Compound & Symmetry & System & Theory & Remark & m_e* [m0] & lab value \\
\hline
Ge4S2SeTe & No. 8 & +3% [001] uniaxial strain, lateral dimensions fixed & RPBE & doubtful: it relaxed to a cell whose proportions differ from the given one's by over 8% & 0.32 & - \\
Ba3ICl5 & - & 2D slab & DFT (r2SCAN) & - & 1.26 & - \\
Li2SbNbO6 & No. 123 & - & DFT (PBEsol) & - & 0.27 & - \\
wurtzite gallium nitride & - & under biaxial strain of -2% in the (0001) plane & DFT (r2SCAN) & - & 0.19 & unstrained GaN (P63mc): electron mass = 0.22 m_e (300 K, experimental literature value) \\
barium titanate & No. 38 & under biaxial strain of +1.2% in the (001) plane & DFT (PBEsol) & - & 0.76 & unstrained BaTiO3 (P4mm): electron mass = 6.5 m_e \\
GaAlAsSb & No. 160 & - & DFT (r2SCAN) & - & 0.10 & - \\
calcium titanium tin oxide Ca2TiSnO6 & No. 123 & - & LAK & - & 0.73 & - \\
lithium gold tantalum oxide LiAuTa2O6 & No. 146 & - & DFT (PBE) & - & 0.76 & - \\
WMoTe4 & P-6m2 & at 1.5 GPa & rev-vdW-DF2 & - & 0.43 & - \\
GaSbTe3 & No. 9 & - & DFT (PBE) & - & 0.58 & - \\
yttrium scandium nitride YSc2N3 & No. 71 & - & mBJ & doubtful & 0.33 & - \\
α-LiAlO2 & R-3m & - & DFT (PBEsol) & - & 0.52 & - \\
Pb2ZrTiO6 & Imm2 & - & DFT (PBEsol) & doubtful: the cell's symmetry or starting geometry may have kept it from a lower structure & 0.82 & - \\
barium strontium hafnium oxide BaSrHf2O6 & No. 123 & applied [110]–[001] shear of +4.5% & DFT (r2SCAN) & doubtful: the result may have an error that comes from the set-up or the analysis & 0.48 & - \\
NaLiTaNbO6 & R3 & - & DFT (PBEsol) & - & 1.02 & - \\
GeSi11 & C2 & +0.75% shear strain between [100] and [010] & DFT (r2SCAN) & doubtful & 0.28 & - \\
strontium scandium niobium oxide Sr2ScNbO6 & No. 87 & +3% [100] uniaxial strain, lateral dimensions fixed & DFT (r2SCAN) & doubtful: the result may have an error that comes from the set-up or the analysis & 0.78 & - \\
magnesium bismuth vanadium oxide MgBiVO5 & No. 14 & under biaxial strain of +0.8% in the (001) plane & DFT (PBEsol) & doubtful & 3.26 & - \\
YLuSi2O7 & C2 & -1.6% biaxial strain in the (001) plane & vdW-DF2 & - & 0.50 & - \\
sodium bromide & No. 63 & - & GLLB-SC & - & 0.39 & - \\
Y3GeN3O2 & No. 42 & same cell size and shape as La3GeN3O2 & DFT (r2SCAN) & doubtful: a control may not isolate what it is meant to, or may not be quite as described & 1.16 & - \\
barium zirconium lead oxide Ba2ZrPbO6 & No. 225 & - & DFT (r2SCAN) & - & 0.37 & - \\
delafossite ScCuO2 & R-3m & at 1.5 GPa & DFT (PBEsol) & - & 0.64 & - \\
Li2Be2GeS & No. 99 & - & RPBE & - & 0.57 & - \\
MgMn5S3Se3 & No. 156 & - & revPBE & doubtful & 2.99 & - \\
cesium gold chloride CsAu2Cl3 & No. 63 & - & DFT (PBEsol) & - & 0.59 & - \\
LaBiAl2O6 & R32 & - & DFT (PBEsol) & - & 0.32 & - \\
ordered In0.5Ga0.5N & No. 166 & - & TPSS & - & 0.09 & - \\
Al7Ga2P3As6 & Cm & -3% uniaxial strain along [100] & DFT (LDA) & - & 0.34 & - \\
ordered Zr0.5Ti0.5O2 & No. 8 & - & DFT (LDA) & - & 1.78 & - \\
ordered Sn0.5Si0.5O2 & No. 164 & - & DFT (r2SCAN) & - & 0.50 & - \\
lanthanum scandium oxide La5ScO9 & No. 156 & - & DFT (PBE) & - & 1.77 & - \\